Computed values

Compound  Symmetry  System  Functional  Result  measured
Ba3As2Sb  No. 189  -3.6% (10-10) biaxial strain  hybrid DFT (HSE06)  c-axis lattice parameter 6.394 Å; theoretical density 5.119 g/cm³; ⟨d_NN⟩ 2.987 Å; shortest bond length from As to its first coordination sphere 2.555 Å; longest As–X distance (X = first-shell neighbor) 2.555 Å; out-of-plane strain normal to (10-10) 3.302 %  -
AgCu7  No. 187  +0.75% (10-10) biaxial strain  DFT (r2SCAN)  c-axis lattice parameter 4.236 Å; theoretical density 9.284 g/cm³; ⟨d_NN⟩ 2.548 Å; shortest bond length from Cu to its first coordination sphere 2.496 Å; longest Cu–X distance (X = first-shell neighbor) 2.720 Å; out-of-plane strain normal to (10-10) -0.882 %  -
γ-GaSe  R3m  +1.5% uniaxial strain along [11-20]  HSE06+D3  c-axis lattice parameter 24.39 Å; theoretical density 4.905 g/cm³; ⟨d_NN⟩ 2.453 Å; shortest bond length from Se to its first coordination sphere 2.456 Å; longest Se–X distance (X = first-shell neighbor) 2.468 Å  unstrained GaSe (3-layer polytype, R3m): a = 3.755, c = 23.92 Å; unstrained GaSe (hexagonal, layered): density 5.03 g/cm³
RuCs2Cl5Br  No. 107  +0.75% strain applied along the [100] axis  DFT (r2SCAN)  c-axis lattice parameter 10.24 Å; theoretical density 3.708 g/cm³; ⟨d_NN⟩ 2.654 Å; shortest bond length from Cl to its first coordination sphere 2.339 Å; longest Cl–X distance (X = first-shell neighbor) 2.360 Å; avg. transverse strain ε_T -0.206 %  -